Computed values

Q: What does MACE-MPA-0 (machine-learned potential) give for BaPbSn2O6 (P4/mmm)?
A: The softest optical mode frequency at q = 0 (negative if unstable) is -95.11 1/cm.

Q: What does LDA give for hexagonal Co9Rh2Ir (No. 189) (biaxially strained by +2.25% in the (0001) plane)?
A: The spin polarization near the Fermi level is -21.60 % and the largest on-site spin moment is 1.712 μB.

Q: What does rev-vdW-DF2 give for Sn8S3Se3Te2 (Pm)?
A: The mean atomic volume is 28 Å^3/atom.

Task: estimate the PBE+D3(BJ) result for LiH2N (P42/ncm).
Answer: mass density 1.369 g/cm³, nearest-neighbor distance averaged over all atoms 1.291 Å, length of lattice vector a 3.564 Å, c lattice constant 8.768 Å and smallest separation between any lithium atom and another atom 2.069 Å
Experiment gives LiH2N (tetragonal, I-4) a density of 1.178 g/cm³.

Task: estimate the r²SCAN result for RbOH (P21/m) (+1.5% biaxial strain in the (010) plane).
Answer: average electron effective mass 0.44 m_0

Task: estimate the PBE result for tetragonal VZrC2 (No. 123).
Answer: mean atomic volume 11 Å^3/atom

Q: What does HSE06 give for Al3B5N8 (Pmm2)?
A: The calculated min. direct gap is 4.868 eV.

Q: What does PBEsol give for CaF2 (Fm-3m) (+2% biaxial strain in the (001) plane)?
A: The mean atomic volume is 14 Å^3/atom.
In the lab, unstrained CaF2 (Fm-3m) shows a volume of 13.59 Å³/atom (diffraction).

Task: estimate the TPSS result for tetragonal FePb2N2 (No. 139) (remark: not the ground state).
Answer: net magnetization 0.6 μB per atom

Task: estimate the SevenNet-l3i5 (machine-learned potential) result for fluorite-type CoSi2 (No. 225) (biaxially strained by +2% in the (001) plane) (remark: without LO-TO splitting).
Answer: highest optical phonon frequency at Γ 330 1/cm

Task: estimate the GFN1-xTB (tight binding) result for orthorhombic SnSi11 (No. 21) (pressurized to 6 GPa).
Answer: N(E) within ~0.4 eV of EF 0.492 states/eV per atom

Task: estimate the LDA result for β-Nb2N (biaxially strained by -1.2% in the (0001) plane) (remark: doubtful: the k-mesh, or the interpolation on it, may be too coarse).
Answer: N(E) within ~0.2 eV of EF 0.371 states/eV per atom

Task: estimate the PBE result for monoclinic Tl3AsSe2S (No. 8).
Answer: average electron effective mass 0.36 m_0

Q: What does MACE-MPA-0 (machine-learned potential) give for alpha-Cr2O3 (biaxially strained by +2% in the (10-10) plane)?
A: The mean atomic volume is 10 Å^3/atom.
Measurements on unstrained Cr2O3 (R-3c) find a volume of 9.64 Å³/atom (diffraction).

Task: estimate the r²SCAN result for monoclinic MnAgSi3O8 (No. 7).
Answer: largest on-site spin moment 3.730 μB

Task: estimate the PBE result for Sr2VPtO6 (P4/mmm) (remark: doubtful).
Answer: N(E) within ~0.2 eV of EF 0.170 states/eV per atom, spin polarization near the Fermi level 10.51 % and largest on-site spin moment 0.185 μB

Q: What does PBEsol give for a nanosheet of TiHf2S6 (under an in-plane biaxial strain of -0.75%)?
A: The CBM depth below vacuum is 5.6 eV.

Task: estimate the PBEsol result for trigonal Hg5CdTe6 (No. 157).
Answer: bulk modulus B0 41 GPa

Q: What does TPSS give for trigonal Cd3SSeTe (No. 156)?
A: The enthalpy of formation is -0.5 eV/atom.

Q: What does r²SCAN give for monoclinic AlGaSc2O6 (No. 8)?
A: The length of lattice vector a is 11.80 Å, the unit-cell parameter b is 3.055 Å, the c lattice constant is 6.359 Å, the mass density is 4.279 g/cm³, the nearest-neighbor distance averaged over all atoms is 1.920 Å and the β angle of the conventional unit cell is 106.9 degrees.

Q: What does PBEsol give for tetragonal Fe2SrAs2 (No. 139)?
A: The length of lattice vector a is 3.929 Å, the c lattice constant is 11.27 Å, the mass density is 6.669 g/cm³ and the nearest-neighbor distance averaged over all atoms is 2.476 Å.
Experimentally, it has a = 3.929, c = 12.317 Å (ThCr2Si2 type, single crystal, 250 K, single-crystal x-ray diffraction) and a density of 6.098 g/cm³ (ThCr2Si2 type, single crystal, 250 K, single-crystal x-ray diffraction).

Q: What does PBEsol give for NbMoN2 (P-3m1)?
A: The N(E) within ~0.2 eV of EF is 0.381 states/eV per atom and the average electron speed at the Fermi level is 6.215 10⁵ m/s.

Q: What does vdW-DF-cx give for tetragonal AlInO2 (No. 123)?
A: The N(E) within ~0.2 eV of EF is 0.225 states/eV per atom and the average electron speed at the Fermi level is 3.557 10⁵ m/s.

Task: estimate the PBEsol result for rhombohedral CrAgSeTe (No. 160) (biaxially strained by -1.5% in the (0001) plane).
Answer: N(E) within ~0.2 eV of EF 0.442 states/eV per atom, average electron speed at the Fermi level 3.800 10⁵ m/s, spin polarization near the Fermi level 94.50 %, largest on-site spin moment 2.896 μB, strain energy Es 2.547 meV atom⁻¹ and mean in-plane stress (negative in compression) -0.879 GPa